Computed values

Q: What does r2SCAN meta-GGA give for tetragonal strontium molybdate (300 K)?
A: The phonon thermal conductivity along the a axis is 3.9 W/mK, the lattice thermal conductivity along [010] is 3.9 W/mK and the lattice thermal conductivity along the c axis is 3.3 W/mK.
Experiment gives it a thermal conductivity of 4.2 W/(m K) (in the basal plane, 300 K) and a thermal conductivity of 4.2 W/(m K) (tetragonal, single crystal, along c, 300 K).

Task: estimate the r2SCAN meta-GGA result for Sr₂Bi₂O₅ (Pnma, no. 62) (600 K).
Answer: phonon thermal conductivity along the a axis 1.1 W/mK, lattice thermal conductivity along [010] 1.8 W/mK and lattice thermal conductivity along the c axis 2.0 W/mK

Q: What does r2SCAN+rVV10 give for Y₄OsBr₄ (C2/c, no. 15) (600 K)?
A: The phononic part of the thermal conductivity is 0.93 W/mK, the lattice thermal conductivity κ_pure of isotopically pure material is 0.93 W/mK, the polycrystalline lattice thermal conductivity (100 nm grain size) is 0.79 W/mK, the phonon thermal diffusivity is 0.64 mm²/s, the C_V/V is 1.45 MJ/(m³ K) and the heat-capacity-weighted anharmonic linewidth-to-frequency ratio in percent is 4.1.

Task: estimate the r2SCAN+U result for Y₂FeAlO₆ (P2₁/c, no. 14) (600 K).
Answer: phononic part of the thermal conductivity 3.8 W/mK, lattice thermal conductivity κ_pure of isotopically pure material 3.8 W/mK, polycrystalline lattice thermal conductivity (100 nm grain size) 3.1 W/mK, phonon thermal diffusivity 1.1 mm²/s, C_V/V 3.56 MJ/(m³ K) and heat-capacity-weighted anharmonic linewidth-to-frequency ratio in percent 4.2